{"formula": "K2InAlSn4", "sg": "Cc", "xc": "r2SCAN+rVV10", "heat of formation [eV/atom]": -0.24}
{"formula": "orthorhombic ZrSn2Se4", "sg": "Pbam, no. 55", "xc": "r2SCAN", "heat of formation [eV/atom]": -0.91}
{"formula": "monoclinic Cu3O4", "sg": "P21/c, no. 14", "xc": "r2SCAN+U", "heat of formation [eV/atom]": -0.62}
{"formula": "hexagonal SnGeTe2", "sg": "P63mc, no. 186", "xc": "r2SCAN+rVV10", "heat of formation [eV/atom]": -0.13}
{"formula": "tetragonal Y2PSe", "sg": "P4/mmm, no. 123", "xc": "r2SCAN+rVV10", "heat of formation [eV/atom]": -2.03}
{"formula": "trigonal In2MoO6", "sg": "P321, no. 150", "xc": "r2SCAN", "heat of formation [eV/atom]": -1.92}
{"formula": "triclinic InPSe2S2", "sg": "P-1, no. 2", "xc": "r2SCAN+rVV10", "heat of formation [eV/atom]": -0.39}
{"formula": "tetragonal PbLa2Ti4O12", "sg": "I4/mmm, no. 139", "xc": "HSE06", "heat of formation [eV/atom]": -3.10}
{"formula": "trigonal Si31C33", "sg": "P3m1, no. 156", "xc": "r2SCAN", "heat of formation [eV/atom]": -0.24}
{"formula": "rhombohedral RhPt", "sg": "R-3m, no. 166", "xc": "r2SCAN", "heat of formation [eV/atom]": 0.00}
{"formula": "tetragonal AgGa5S8", "sg": "P-42m, no. 111", "xc": "r2SCAN", "heat of formation [eV/atom]": -0.76}
{"formula": "monoclinic LiTiO(AsO4)", "sg": "C2/c, no. 15", "xc": "HSE06+D3", "heat of formation [eV/atom]": -2.23}
{"formula": "rhombohedral Cs3KBa3Zn4Sn4Te17", "sg": "R3m, no. 160", "xc": "r2SCAN+rVV10", "heat of formation [eV/atom]": -0.81}
{"formula": "orthorhombic InGeSiAs", "sg": "Pmn21, no. 31", "xc": "r2SCAN+rVV10", "heat of formation [eV/atom]": -0.13}
{"formula": "tetragonal KAgSe2", "sg": "P4/mbm, no. 127", "xc": "r2SCAN+rVV10", "heat of formation [eV/atom]": -0.57}
{"formula": "rhombohedral Pb10Hf3Sn7O30", "sg": "R3, no. 146", "xc": "r2SCAN+rVV10", "heat of formation [eV/atom]": -2.01}
{"formula": "hexagonal GaP", "sg": "P63mc, no. 186", "xc": "r2SCAN", "heat of formation [eV/atom]": -0.52, "experiment": "GaP (sphalerite, F-43m): formation enthalpy = -24.4 kcal/mol (298 K, dissociation pressure)"}
{"formula": "post-perovskite Fe2O3", "sg": "Cmcm, no. 63", "xc": "r2SCAN+U", "heat of formation [eV/atom]": -1.53, "experiment": "Fe2O3 (R-3c): formation enthalpy = -823.5 kJ/mol (298 K, Kubaschewski thermochemical tables)"}
{"formula": "orthorhombic BaCuO2", "sg": "Cmcm, no. 63", "xc": "r2SCANh", "heat of formation [eV/atom]": -1.88}
{"formula": "trigonal SiBCP", "sg": "P3m1, no. 156", "xc": "HSE06", "heat of formation [eV/atom]": -0.25}
{"formula": "Mo2ReSi", "sg": "P42/mmc", "xc": "PBEsol", "heat of formation [eV/atom]": -0.23}
{"formula": "orthorhombic Y4Ni3Zn", "sg": "Pmm2, no. 25", "xc": "r2SCAN", "heat of formation [eV/atom]": -0.36}
{"formula": "monoclinic ZrWRe2N6", "sg": "C2, no. 5", "xc": "r2SCAN", "heat of formation [eV/atom]": -0.76}
{"formula": "BaTlBi", "sg": "P3m1", "xc": "r2SCAN+rVV10", "heat of formation [eV/atom]": -0.76}
{"formula": "RhO2", "sg": "Pbcn", "xc": "r2SCAN+rVV10", "heat of formation [eV/atom]": -0.96, "experiment": "RhO2 (P42/mnm): formation enthalpy = -244.9 kJ/mol (powder, 298.15 K, solid-state EMF cell)"}
{"formula": "monoclinic Co3Ni7", "sg": "C2/m, no. 12", "xc": "r2SCAN", "heat of formation [eV/atom]": 0.00}
{"formula": "cubic Mn4Co3Ni", "sg": "Im-3m, no. 229", "xc": "r2SCAN", "heat of formation [eV/atom]": -0.18}
{"formula": "cubic Cs3BaBi4O12", "sg": "Im-3m, no. 229", "xc": "r2SCAN+rVV10", "heat of formation [eV/atom]": -1.47}
{"formula": "monoclinic As2SeS2", "sg": "P21, no. 4", "xc": "r2SCAN+rVV10", "heat of formation [eV/atom]": -0.16}
{"formula": "hexagonal HgSiO3", "sg": "P63/m, no. 176", "xc": "r2SCAN0", "heat of formation [eV/atom]": -1.88}
{"formula": "Mn2Ni8Ga3Al2Si", "sg": "R-3m", "xc": "r2SCAN", "heat of formation [eV/atom]": -0.46}
{"formula": "cubic Li3Y3W2O12", "sg": "Ia-3d, no. 230", "xc": "r2SCAN", "heat of formation [eV/atom]": -3.00}